Calculated properties

| compound | symmetry | lab value | method | remark | ΔHf [eV per atom] |
|---|---|---|---|---|---|
| Sc2TlO4F | C2/m, no. 12 | - | PBEsol | - | -2.6 |
| Ba2SrNSb | P4/mmm | - | optPBE-vdW | - | -1.0 |
| ZnHfBi intermetallic | P4/nmm, no. 129 | - | PBEsol | - | -0.2 |
| NbRh2Zn | I4/mmm | - | r²SCAN+D3(BJ)+SOC | - | -0.6 |
| HfZr2Al intermetallic | I4/mmm, no. 139 | - | PBEsol | - | -0.3 |
| NbNi3 | Pm-3m | NbNi3 (Pmmn): formation enthalpy -130 kJ/mol, or -0.33 eV per atom (give or take 0.049, by calorimetry) | optPBE-vdW | - | -0.2 |
| magnesium palladium telluride MgPd5Te | P4/mmm, no. 123 | - | MS-B86bl | - | -0.5 |
| Cd4GeS5 | I4/mmm, no. 139 | - | PET-MAD-S 1.6 (machine-learned potential) | - | -0.6 |
| Cs2Na2SeTe | P4mm, no. 99 | - | LDA | - | -1.2 |
| magnesium bismuth nitride Mg6Bi2N | Fm-3m, no. 225 | - | r²SCAN | - | -0.4 |
| BaMgLi2V2O8 | P-3, no. 147 | - | LDA | - | -3.0 |
| sodium aluminum telluride NaAlTe2 | P-4m2, no. 115 | - | r²SCAN | - | -0.8 |
| yttrium scandium aluminum nitride Y2ScAlN4 | Pmmm, no. 47 | - | r²SCAN | - | -1.6 |
| KLi2AsS4 | I-42m, no. 121 | - | HSE06 | - | -1.0 |
| Zr2MgIn intermetallic | I4/mmm, no. 139 | - | HSE06 | - | -0.2 |
| YAu2In2 | I4/mmm | - | optB86b-vdW | doubtful: it includes the strain energy of another functional's geometry | -0.5 |